CaZn(CO3)2 [R32], no spin by r2SCAN → calculated direct band gap 5.15 eV
LiCaF3 [Pnma] by HSE06 → calculated direct band gap 10.51 eV
Cs2CrF6 [Fm-3m], start: HSE06 by spin-polarised G0W0@HSE06 (with PBE+U's spin-orbit coupling added) → HSE06+G0W0 band gap with spin-orbit coupling 5.15 eV, conduction band edge spin splitting (HSE06+G0W0 with SOC) 1.36 eV, HSE06+G0W0+SOC energy of the lowest empty d level relative to the conduction band minimum 0.00 eV
AlB3O6 [P-31m] by AFQMC on the volume (with the RPA's size correction and r2SCAN+rVV10's curve) → AFQMC equilibrium volume 7.65 Å³/atom
Ca4Cu3Be5 [P-6m2] by r2SCAN → mass per unit volume 3.33 g/cc, E_hull (compound itself excluded from the hull) 234 meV/atom, atomization energy per atom 3.12 eV atom⁻¹, density of states at the Fermi level 0.53 per eV per atom
ordered Mg0.25Zn0.75Te [I-42m] by r2SCAN with spin-orbit coupling → r²SCAN valence-band split-off gap Δso 0.854 eV, r2SCAN spin splitting at the valence band maximum 0.000 meV, spin splitting at the bottom of the conduction band with the r2SCAN meta-GGA 0.000 meV, r²SCAN conduction-band-edge Rashba constant 0.06 eV Å, fraction of the CBM spin texture along a single axis (r2SCAN) 50 %
SrSi2 [P-3m1] by r2SCAN → V/N 23.4 Å³/atom; vs lab value: SrSi2 (P4132): volume 23.26 Å³/atom (diffraction)
BeFeCl5 [C2/c] by r2SCAN+U → current spin polarization along the optimal direction 0.0 %, maximal altermagnetic spin-splitting energy 0.00 eV, mean altermagnetic spin-splitting energy ⟨ΔE⟩ 0.000 eV, energy of the lowest non-altermagnetic order relative to the lowest altermagnetic order -1.0 meV per magnetic atom
V2IrC [P63/mmc] by r2SCAN → mass per unit volume 11.16 g/cc, E_hull (compound itself excluded from the hull) 10 meV/atom, atomization energy per atom 6.64 eV atom⁻¹, density of states at the Fermi level 0.62 per eV per atom
La2YMn3O9 [Pnma] by r2SCAN+U → formation energy from the elements -3.01 eV atom⁻¹
InVMoO7 [R3] by r2SCAN → V/N 19.0 Å³/atom
Pt7In [Fm-3m] by r2SCAN → V/N 15.7 Å³/atom